Calculated properties

compound & symmetry & case & functional & result & observed \\
\hline
monoclinic platinum telluride PtTe$_5$ & P2/m, No. 10 & - & DFT-r2SCAN & unit cell dimension a 5.212 angstrom; unit cell dimension b 4.129 angstrom; lattice constant c 8.398 angstrom; mass density 7.656 g/cc; ⟨d$_{NN}$⟩ 2.776 angstrom; ∠(a, c) of the conventional cell 90.71 deg & - \\
full-Heusler MnCo$_2$Sn & - & under +3.38% shear between [110] and [001] & DFT-r2SCAN & density of states within about 0.2 eV of the Fermi energy 0.435 states/eV per atom; Fermi velocity averaged over the Fermi surface 4.827 10⁵ m/s; spin polarization near E$_F$ 18.17 %; largest atomic spin magnetic moment 3.456 Bohr magnetons; total energy per atom referenced to zero strain 5.650 meV/atom; shear stress 4.137 GPa & unstrained MnCo2Sn (L2_1, Fm-3m): ordered moment 4 μB (for Mn) \\
tetragonal hafnium aluminum selenide HfAlSe & P4/nmm, No. 129 & - & DFT-HSE06 & ΔH$_f$ -0.86 eV per atom & - \\
ilmenite CdSnO$_3$ & - & - & DFT-r2SCAN & average volume per atom 13.1 Å^3/atom & - \\
orthorhombic yttrium tungsten oxide YWO$_4$ & Cmmm, No. 65 & -1% (001) biaxial strain & DFT-PBEsol & frequency of the lowest Γ-point optical mode (negative values denote imaginary frequencies) -31.74 1/cm & - \\
orthorhombic Hf-Ti-In compound Hf$_3$Ti$_3$In$_2$ & C222, No. 21 & - & DFT-HSE06 & ΔH$_f$ -0.13 eV per atom & - \\
rhombohedral LaAlO$_3$ & R$\bar{3}$c, No. 167 & -1.6% uniaxial strain parallel to [0001] & DFT-r2SCAN & calculated smallest valence-to-conduction band gap at the same k-point 4.366 eV & unstrained LaAlO3 (R-3c): band gap 5.6 eV (single crystal, optical measurement) \\
LaEr2NC2 & P-3m1 & - & DFT-HSE06 & calculated energy gap 0.00 eV & - \\